DFT results

Crystal & Space group & Case & Functional & Remark & Atomic volume [Å^3/atom] & observed \\
\hline
Ba2Cd2BiAsF2 & P4mm & -0.5% biaxial strain in the (001) plane & DFT (PBE) & - & 25.7 & - \\
C2CdFeO6 & R-3, no. 148 & - & PET-OMat-S (machine-learned potential) & - & 11.1 & - \\
As3B5N2 & Imm2, no. 44 & at a pressure of 8 GPa & PET-OMat-S (machine-learned potential) & - & 10.0 & - \\
BeCuIP & Pmm2, no. 25 & at a pressure of 1 GPa & PET-OMat-S (machine-learned potential) & - & 20.4 & - \\
bcc elemental ruthenium & - & - & EAM (force field) & - & 13.4 & Ru (P63/mmc): volume = 13.55 Å³/atom (diffraction) \\
As2Ga3P & Imm2, no. 44 & - & PET-MAD-S 1.6 (machine-learned potential) & - & 21.9 & - \\
Br10ClIRb12 & C2/m, no. 12 & at a pressure of 4.5 GPa & CHGNet 0.3.0+D3(BJ) (machine-learned potential) & - & 29.7 & - \\
HfNbO8Zr2 & Pmm2, no. 25 & (001) biaxial strain, ε = +2% & MACE-MPA-0 (machine-learned potential) & - & 11.8 & - \\
Cd2HgSTe2 & Imm2 & -1.6% uniaxial strain along [001] & DFT-LDA & - & 30.3 & - \\
FeMn3 & Pm-3m, no. 221 & - & optB88-vdW & doubtful & 10.6 & - \\
SeTeTi & P-3m1, no. 164 & (0001) biaxial strain, ε = -1% & PBE+D3(BJ) & - & 23.3 & - \\
BaPbAsI & Pmm2 & - & rev-vdW-DF2 & - & 51.1 & - \\
LuIn3 & Pm-3m & - & revPBE & - & 25.2 & volume = 23.59 Å³/atom (diffraction) \\
ordered Ga0.75Al0.25N & R-3m, no. 166 & (0001) biaxial strain, ε = +1.5% & GFN1-xTB (tight binding) & - & 11.1 & - \\
BiSbSe4Sn & R3m, no. 160 & - & rVV10 & - & 28.9 & - \\
ordered Sc0.8Al0.2N & Immm, no. 71 & (010) biaxial strain, ε = +1.6% & DFT (PBEsol) & - & 10.9 & - \\